DFT results

Within DFT-PBEsol, neutral interstitial H (Hᵢ) in bixbyite In₂O₃ in Ia3̄ (40-atom cell, In-rich) (remark: doubtful) is found to have a defect formation energy of 0.13 eV.
The (112̄0) facet of GdY₂N₃ in P3̄m1 (3.4 Å film) was studied in DFT-PBEsol, where its ionization energy equals 2.47 eV.
Within PBE+D4, the (010) surface of Cs2O6BrCl in Cm (6.4 Å film) is found to have an ionization energy of 6.41 eV.
Within DFT-PBE, Rb₂PdHgI₆ in I4/mmm (remark: doubtful) is found to have an average high-frequency dielectric constant of 7.068 and an isotropically averaged refractive index n(λ → ∞) of 2.659.
The (100) facet of LiBGeO₄ in I4̄ (6.8 Å film) was studied in RPBE (remark: doubtful: it includes the strain energy of another functional's geometry), where its surface energy per unit area equals 1.38 J/m2.
Sn₂PbSi₃Ge₆ in Cm was studied in PET-OMAD-S (machine-learned potential), where its E_f equals 0.11 eV atom⁻¹.
Within LAK, S substituting for N (S_N) in H₄NF in P6₃mc (1 in 6) (remark: doubtful: it includes the strain energy of another functional's geometry) is found to have a substitution energy E_sub of 5.01 eV.
Within LDA (VWN), VPt3 in Pm-3m is found to have a net magnetization of 0.31 Bohr magnetons per atom. Experimentally, it has a saturation moment per atom of 0.0253 μB (Cu3Au type, atomically ordered).
The (100) surface of theta-Al2Cu in I4/mcm (12.1 Å film) was studied in DFT-PBEsol (remark: doubtful: it includes the strain energy of another functional's geometry), where its surface energy per unit area equals 1.52 J/m2.
Ag₃NbTe₂S₂ in Cmm2 was studied in DFT (LDA), where its mean atomic volume equals 26.8 Å³ per atom.
A neutral vacancy on the Re sublattice (V_Re) in ReRu in R3̄m (32-atom cell) was studied in DFT-PBEsol, where its average DOS within approximately ±0.4 eV of the Fermi level equals 0.989 states/eV per atom.
Within DFT (LDA), face-centered cubic Co is found to have an average DOS within approximately ±0.2 eV of the Fermi level of 1.239 states/eV per atom, an average band velocity magnitude at E_F of 3.510 10⁵ m/s, a degree of spin polarisation around E_F of -72.83 % and a maximum local spin moment of 1.631 μB. When Co (cubic close-packed (fcc), nanocrystalline, Fm-3m) is measured, the ordered moment is 1.8 μB (film, 21.6 nm, for Co, 300 K, SQUID magnetometry).
Within DFT-r2SCAN, a 2D form of 3R graphite (C) (4 layers) (remark: doubtful) is found to have a vacuum work function of 4.36 eV. When C (graphene monolayer, P63/mmc) is measured, the work function is 4.4 eV (monolayer, UPS).
The (11-20) surface of CdHgTe2 in R3m (4.7 Å film) was studied in rSCAN, where its electron affinity equals 3.68 eV.
Within DFT-PBEsol, the (010) facet of PdNiGeSi in Pmc2₁ (11.9 Å film) is found to have a vacuum work function of 4.34 eV.
beta-CsCrCl₃ was studied in DFT-HSE06 (remark: not the ground state), where its net magnetization equals 0.80 Bohr magnetons per atom.
Within PBE+D3(BJ), a 2D form of GaS in R3̄m (2 layers) is found to have a cleavage energy E_cl of 0.30 J/m2.
Within HSE06@PBE, a 2D form of BiSb₃Se₂Te₄ in Pm (2 layers) is found to have an ionization energy of 4.88 eV.
Within DFT-PBE, Au₅Ag in C2/m is found to have an average DOS within approximately ±0.2 eV of the Fermi level of 0.273 states/eV per atom.
Within DFT-PBEsol, the (100) facet of Al₅P₂As₃ in Imm2 (4.0 Å film) is found to have an avg. NN distance r_NN of 2.338 Å, a distance between the top and bottom atomic planes of the slab of 2.764 Å and a minimum interatomic distance of 2.296 Å.
Within DFT-PBE, the (111) facet of Pd (9.0 Å film) is found to have an average DOS within approximately ±0.2 eV of the Fermi level of 2.341 states/eV per atom.
Within DFT-r2SCAN, Ge is found to have a mean atomic volume of 22.9 Å³ per atom. Measurements on Ge (Fd-3m) find a volume of 22.64 Å³/atom (298 K, diffraction).
Within PET-MAD-S 1.6 (machine-learned potential), the (010) facet of W₂GeSi₃ in Amm2 (9.2 Å film) is found to have a surface energy per unit area of 2.01 J/m2.
Within DFT-PBE, Pt₆NiPdSi₈ in Pm is found to have an E_f of -0.63 eV atom⁻¹.